In the lab, bulk CoPS (pyrite-type derivative, tetragonal) shows a band gap of 0.4 eV (298 K). HSE gives the cobalt phosphosulphide (100) surface (No. 14) (d_slab = 10.7 Å) a calculated band gap of 1.27 eV.
HSE12s predicts that the Sc5 Si1 Te4 (100) surface (No. 87) (d_slab = 13.6 Å) has a calculated band gap of 0.00 eV.
GGA-PBEsol gives Ni3 V1 (No. 59) a calculated band gap of 0.00 eV.
GGA-PBEsol predicts that the (110) surface of Mg2SeTe (P4/mmm) (17.1 Å film) has a calculated band gap of 0.99 eV.
r²SCAN+rVV10 gives the Mo1 Rh1 Zr2 (110) surface (No. 225) (d_slab = 9.2 Å) a calculated band gap of 0.00 eV.
In the lab, Ni2 Sn1 Zr1 (Fm-3m) shows a band gap of 0 eV (Heusler, a metal, no gap). HSE predicts that Ni2 Sn1 Zr1 (No. 225) has a calculated band gap of 0.00 eV.
HSE predicts that the In1 La1 Mg1 Sr1 (110) surface (No. 216) (d_slab = 11.2 Å) has a calculated band gap of 0.00 eV.
HSE06+D3(BJ) predicts that a sheet of V2Se (P4/nmm) (3 layers) has a calculated band gap of 0.00 eV.
BEEF-vdW gives the (001) surface of Rh2In5 (C2/m) (14.3 Å film) a calculated band gap of 0.00 eV.
r²SCAN predicts that Ni1 Pt2 Zn1 (No. 139) has a calculated band gap of 0.00 eV.
When bulk ScGe2 (Cmcm) is measured, the band gap is 0 eV (a metal, no gap). HISS predicts that the scandium digermanide (100) surface (No. 63) (d_slab = 3.9 Å) has a calculated band gap of 0.00 eV.
DFT-LDA gives Mg1 Sb1 Zr1 (No. 129) a calculated band gap of 0.00 eV.
r²SCAN+D4 predicts that GaAlNAs (Pmn21) has a calculated band gap of 0.00 eV.
TPSS gives the Al2 In1 N3 (100) surface (No. 44) (d_slab = 9.6 Å) a calculated band gap of 1.46 eV.
HISS gives a (101)-cut slab of Al4 Au1 Pd1 (t_film ≈ 14 Å, surface ∥ parent {111}_cubic, outermost Al → Sn) a calculated band gap of 0.00 eV.
HISS gives the Sn2 Sr1 Te3 (11-20) surface (No. 164) (d_slab = 4.5 Å) a calculated band gap of 2.47 eV.
r²SCAN gives Al3 In2 P4 Sb1 (No. 160) a calculated band gap of 0.92 eV.
As measured, MgZn3O4 (alloy, P63mc) has a band gap of 3.83 eV (film, optical absorption). HSE predicts that MgZn3O4 (Pmmm) has a calculated band gap of 3.10 eV.
HSE gives the (001) surface of CaIr4Si2 (P42/mnm) (9.6 Å film) a calculated band gap of 0.00 eV.
r²SCAN predicts that cubic Rb3Bi has a calculated band gap of 0.55 eV.
r²SCAN+rVV10 predicts that the Ca1 Ge2 Zn3 (100) surface (No. 12) (d_slab = 14.4 Å) has a calculated band gap of 0.00 eV.
PBEsol+DMFT predicts that the Co6 Pd1 (11-20) surface (No. 166) (d_slab = 3.8 Å) has a calculated band gap of 0.00 eV.
HSE predicts that the Cl1 O4 P1 U1 (001) surface (No. 63) (d_slab = 7.0 Å) has a calculated band gap of 3.14 eV.
BEEF-vdW gives the Au2 Ti1 Zn2 (001) surface (No. 63) (d_slab = 6.5 Å) a calculated band gap of 0.00 eV.
r²SCAN+rVV10 predicts that Al1 Ni5 S2 (No. 139) has a calculated band gap of 0.00 eV.
HSE gives the Al1 Cs1 Te2 (100) surface (No. 140) (d_slab = 13.5 Å) a calculated band gap of 2.98 eV.
HSEsol predicts that half-Heusler ScRhTe has a calculated band gap of 1.01 eV.
HISS gives the Al1 Mo1 Ni1 Ta1 (110) surface (No. 216) (d_slab = 10.8 Å) a calculated band gap of 0.00 eV.
HISS+SOC gives a two-dimensional (2D) nanosheet of Mo3 S9 Se1 W2 (No. 8) (layer number N = 1) a calculated band gap of 2.01 eV.
vdW-DF2 gives Hf1 O8 Sn2 V1 (No. 71) a calculated band gap of 0.33 eV.
r²SCAN predicts that Al10 Gd1 Lu1 Ni4 (No. 12) has a calculated band gap of 0.00 eV.
EV93 gives the Bi1 Ru1 Sc2 (110) surface (No. 123) (d_slab = 4.6 Å) a calculated band gap of 0.00 eV.